Task: estimate the PBE result for ordered GeS₀.₅Se₀.₂₅Te₀.₂₅ in C2/m, No. 12 (remark: doubtful: the gap is so narrow that the bands may be crossed or inverted).
Answer: calculated electronic band gap 0.07 eV

Task: estimate the PBEsol result for InAlPAs in Pmm2.
Answer: maximum first-shell bond length around phosphorus 2.539 angstrom

Experiment gives GeO2 (P42/mnm) a highest zone-centre phonon of 873 cm⁻¹ (rutile-type, 300 K, micro-Raman spectroscopy).
Q: What does PBE give for rutile germanium(IV) oxide (remark: without LO-TO splitting)?
A: The maximum zone-center phonon frequency (no LO-TO splitting) is 785 cm-1.

Q: What does PBEsol give for GaBN2 in P3m1?
A: The lowest optical phonon frequency at Γ (imaginary shown as negative) is 259.4 cm-1, the average electronic part of the relative permittivity is 5.460, the n∞ (orientational average) is 2.337 and the extraordinary minus ordinary refractive index is 0.085.

Task: estimate the PBE+SOC result for simple cubic germanium.
Answer: electronic density of states near the Fermi level (within about 0.4 eV) 0.477 states/eV per atom

Task: estimate the PBEsol result for In2B3Sb5 in R3m.
Answer: D_calc 6.228 g/cm3, ⟨dNN⟩ 2.389 angstrom, lattice constant a 3.559 angstrom, c-axis length 63.51 angstrom and mean distance d_avg of the 4 nearest atoms from the B site 2.227 angstrom

Measurements on LaLuO3 (perovskite, Pnma) find an optical gap of 5.6 eV.
Q: What does PBE0@PBE give for lanthanum lutetium oxide in P2₁/m, No. 11?
A: The calculated Eg (direct) is 6.829 eV.

When SnO2 (P42/mnm) at ambient pressure is measured, the volume is 11.91 Å³/atom (diffraction).
Task: estimate the PBE result for cassiterite (tin(IV) oxide) (under 8 GPa).
Answer: V/N 12.4 Å3/atom